Calculated properties

GGA-PBE predicts that a neutral Pd vacancy in β-MgPd3 (space group Pm-3m) (32-atom cell) (remark: doubtful) has a mean density of states in a window of roughly ±0.4 eV centred on EF of 0.785 states/eV per atom.
GGA-PBEsol gives Al substituting for Ga in CuGaSe2 (space group P3m1) (1 in 9) a substitution energy of -0.49 eV.
GGA-PBEsol gives the orthorhombic cesium triiodide (010) surface (space group Pnma) (d_slab = 6.8 Å) an E_vac − E_VBM of 5.75 eV.
r²SCAN+D3(BJ) gives a slab cut parallel to the (100) plane of InGaAlAs3 (approximately 8 Å in thickness, {100}-oriented with respect to the parent tetragonal axes) a calculated smallest direct gap of 1.511 eV.
GGA-PBEsol predicts that V_Mo^{0} in a sheet of molybdenum ditelluride (36-atom supercell) (remark: doubtful) has a total spin magnetic moment of the cell of 0.496 μB and a largest atomic spin magnetic moment of 0.044 μB.
GGA-PBE predicts that monoclinic Ga3Al2P5 (space group Cm) has a V/N of 20.9 Å^3/atom.
GGA-PBEsol gives the orthorhombic ZrVP (100) surface (space group Pnma) (d_slab = 9.8 Å) a ⟨dNN⟩ of 2.482 Å, a distance between the top and bottom atomic planes of the slab of 9.511 Å and a minimum interatomic distance of 2.378 Å.
r²SCAN predicts that monoclinic Cs3RbAs4O8 (space group Pm) has an enthalpy of mixing ΔH_mix from the Pbcm end members RbAsO2 and CsAsO2 of 4.178 meV per atom.
optB88-vdW gives W_Ta^{0} in rhombohedral Ta3W4 (space group R3) (35-atom supercell) a mean density of states in a window of roughly ±0.4 eV centred on EF of 0.533 states/eV per atom.
r²SCAN predicts that a neutral S-on-Hg antisite in HgCd3S3Se (space group P3m1) (32-atom cell) has a mean radial displacement of the defect's first coordination shell (positive outward) of 0.133 Å and a maximum host-atom displacement Δr_max of 1.660 Å.
GGA-PBE gives a slab cut parallel to the (11-20) plane of Ga2PSb (thickness: approx. 8 Å) an E_vac − E_VBM of 4.94 eV.
GGA-PBE predicts that the monoclinic CoNiSi4 (100) surface (space group C2/m) (d_slab = 6.2 Å) has a ⟨dNN⟩ of 2.295 Å, a distance between the top and bottom atomic planes of the slab of 4.485 Å and a minimum interatomic distance of 2.273 Å.
LDA predicts that the (110) surface of rock-salt SrO (space group Fm-3m) (9.0 Å film) has a surface energy γ of 1.43 J/m².
GGA-PBEsol predicts that triclinic SiGe3N4O2 (space group P1) (remark: doubtful) has a reciprocal of the direction-averaged inverse hole effective mass of 2.499 m₀.
MACE-MPA-0 (machine-learned potential) predicts that orthorhombic Ag2CuSn (space group Pmn2_1) has a V/N of 17.8 Å^3/atom.
Experiment gives WS2 (R3m) an electron affinity of 3.62 eV (film, 1 layer, inverse photoemission with UPS). HSE06@PBE predicts that a sheet of WS2 (space group P63/mmc) (4 layers) has a CBM depth below vacuum of 3.74 eV.
WC predicts that In_Lu^{0} in a sheet of LuInAsCl (36-atom supercell) has a calculated largest energy gap near the Fermi level of 0.297 eV and a calculated energy separation between the highest filled and lowest empty states of 0.258 eV.
GGA-PBEsol predicts that the tetragonal PrAu2Al2 (100) surface (space group P4/nmm) (d_slab = 4.4 Å) (remark: doubtful) has a mean density of states in a window of roughly ±0.2 eV centred on EF of 1.828 states/eV per atom.
r²SCAN+rVV10 predicts that Sn_Al (site 2 of 5) in monoclinic CuAl7 (space group P2/m) (1 out of 28) has a substitution energy of 0.98 eV.
GGA-PBEsol predicts that a slab cut parallel to the (010) plane of HZO (film thickness ca. 7 Å, Miller indices {100} in the underlying tetragonal lattice, S substitution at the outermost O positions) has a vacuum work function of 4.36 eV.
SevenNet-0+D3(BJ) (machine-learned potential) predicts that an atomically thin sheet of monoclinic Mo4Se5S3 (space group Cm) (2 monolayers) has a cleaving energy of 0.49 J/m².
PBE+D3(BJ) gives Y_Hf in trigonal HfTaS3Se (space group P3m1) (1 out of 4) a unit cell dimension a of 3.536 Å, a unit cell dimension c of 11.52 Å, an average nearest-neighbor distance at the 6-coordinate dopant site of 2.628 Å and a ΔV_atom/V_atom of 0.748 %.
GGA-PBEsol predicts that trigonal VSiC2 (space group P3m1) has a V/N of 10.8 Å^3/atom.
GGA-PBEsol predicts that Mo_Ti in orthorhombic HfTiC2 (space group Pmmn) (1 out of 8) has a mean density of states in a window of roughly ±0.4 eV centred on EF of 0.222 states/eV per atom.
Experimentally, PbSO3 (P21/m) has a volume of 14.77 Å³/atom (diffraction). GGA-PBEsol gives scotlandite (lead sulfite) a V/N of 14.5 Å^3/atom.
MACE-MPA-0 (machine-learned potential) predicts that M'-lutetium tantalate (remark: doubtful: it relaxed to a cell whose proportions differ from the given one's by over 8%) has an enthalpy of formation of -3.47 eV/atom.
r²SCAN predicts that Ga2AlSb3 (space group Cm) has a unit cell dimension a of 7.530 Å, a b lattice parameter of 13.05 Å and a unit cell dimension c of 4.354 Å.
GGA-PBE gives the monoclinic BaNCSCl (010) surface (space group P2_1/m) (d_slab = 4.6 Å) an E_vac − E_VBM of 6.42 eV.
RPBE gives the rhombohedral indium (10-11) surface (space group R-3m) (d_slab = 11.5 Å) (remark: doubtful) a mean density of states in a window of roughly ±0.2 eV centred on EF of 0.622 states/eV per atom.
MACE-MPA-0 (machine-learned potential) predicts that orthorhombic Ca2SeSO6 (space group Pmn2_1) has a bulk modulus of 63 GPa.
GGA-PBE gives S substituting for Cl in rock-salt AgCl (space group Fm-3m) (1 in 16) a unit cell dimension a of 5.626 Å, an average nearest-neighbor distance at the 6-coordinate dopant site of 2.553 Å and a ΔV_atom/V_atom of 0.847 %.
RPBE gives orthorhombic FePt2Ni (space group Pmmm) a mean density of states in a window of roughly ±0.2 eV centred on EF of 0.990 states/eV per atom, a Fermi velocity averaged over the Fermi surface of 3.261 10⁵ m/s, a spin polarisation in the vicinity of the Fermi level of -45.76 % and a largest atomic spin magnetic moment of 3.066 μB.